DFT results

crystal; symmetry; case; observed; functional; remark; result
Nb3Ta5; P4/mmm, No. 123; -; -; RPA@r2SCAN; -; E_form 0.02 eV per atom
NbZr2Ru4Ge2Si2; Immm; -; -; PBEsol; -; E_form -0.67 eV per atom
La2GaTe; Cmcm; -; -; AM05; -; average volume per atom 30.5 Å³/atom
Cd2Zn2Se3Te; P3m1; -; -; HSE06; -; "E_onset (α = 10 μm⁻¹) 3.231 eV; 589 nm reflectivity 21.76 %; index of refraction at 589 nm 2.742; optical constant k at λ = 589 nm 0.129; index of refraction at 193 nm 2.126; optical constant k at λ = 193 nm 1.901"
C5H5Cl3Zr; P21/m, No. 11; at 1.5 GPa; -; r2SCAN+D3(BJ); -; average volume per atom 13.4 Å³/atom
Mn5Ga; Cmmm; -; -; TM; doubtful: it includes the strain energy of another functional's geometry; E_form -0.06 eV per atom
SnTiN2H2; P4mm, No. 99; -; -; HSE06; -; mean density of states in a window of roughly ±0.2 eV centred on EF 0.111 states/eV per atom
Ni4PtPd2Fe; Pmmm, No. 47; on the lattice of FeCo2PtNi4; -; PBEsol; -; "mean density of states in a window of roughly ±0.2 eV centred on EF 1.118 states/eV per atom; electron spin polarization in an energy window around EF -44.98 %; isotropic shear modulus μ (Hill approximation) 128.5 GPa; polycrystalline Young's modulus (Hill) 343.2 GPa; largest single-site spin moment (m_max) 2.810 μ_B; VRH Poisson's ratio 0.335"
Mn2AlB2 MAB phase; Cmmm; +1.2% biaxial strain in the (001) plane; unstrained Mn2AlB2 (Cmmm): volume = 9.35 Å³/atom (diffraction); PBEsol; -; average volume per atom 9.0 Å³/atom
NbTaP2; Pc, No. 7; -; -; PBEsol; -; computed bandgap 0.00 eV
Co5CuAl4; P4/mmm; at 2.5 GPa; -; r2SCAN+rVV10; -; average volume per atom 11.1 Å³/atom
Al2FeV3C2; P3m1, No. 156; -2% biaxial strain in the (0001) plane; -; PBEsol; -; average volume per atom 11.2 Å³/atom
AgNiCo3Nb; Cm, No. 8; Cm order with 42% unlike pairs; -; HSE06; doubtful: it includes the strain energy of another functional's geometry; E_form 0.05 eV per atom
S; Pnnm; -3% biaxial strain in the (001) plane; unstrained S (Fddd): band gap = 2.5 eV; evGW0@r2SCAN; -; computed bandgap 3.56 eV
BaCu2S2; I4/mmm; -; -; r2SCAN; doubtful: the differences between the cells may be largely numerical noise or rounding; lowest ω_opt(Γ) (< 0 if imaginary) 77.25 1/cm
ZnCd3Se2Te2; R3m, No. 160; -; -; PET-OMat-S (machine-learned potential); -; average volume per atom 31.4 Å³/atom
ZnCdMg2O4; P3m1, No. 156; +1.2% biaxial strain in the (0001) plane; -; evGW@r2SCAN; -; computed direct band gap 2.942 eV
BaSr3O3; Imm2; -1% biaxial strain in the (001) plane; -; PBEsol+D3(BJ); -; computed bandgap 0.32 eV
tantalum disulphide; Fmm2, No. 42; -; TaS2 (P63/mmc): volume = 19.18 Å³/atom (diffraction); rVV10; -; average volume per atom 20.2 Å³/atom
L12 Ir3U; -; -; -; PET-OMat-S (machine-learned potential); -; compression modulus 260 GPa
SnZn4SiO8; P3m1, No. 156; -; -; SevenNet-l3i5+D3(BJ) (machine-learned potential); -; "elastic stiffness c11 47.73 GPa; elastic stiffness c12 177.6 GPa; elastic stiffness c13 84.49 GPa; elastic stiffness c33 274.2 GPa; elastic stiffness c44 0.92 GPa"
CrSb2Se6; R3, No. 146; -; -; rev-vdW-DF2; -; magnetic moment 0.23 μB per atom
Al6Mn2YLa; Fm-3m, No. 225; -; -; PBEsol; -; "VRH Poisson's ratio 0.264; longitudinal wave velocity of the polycrystalline aggregate 6.073 km s⁻¹; transverse wave speed cT in a polycrystalline solid 3.439 km s⁻¹; elastic-constant Debye temperature TD 427.7 K"
CsCrAs2S7; C2; on the lattice of CsCrP2S7; -; PBEsol; -; magnetic moment 0.27 μB per atom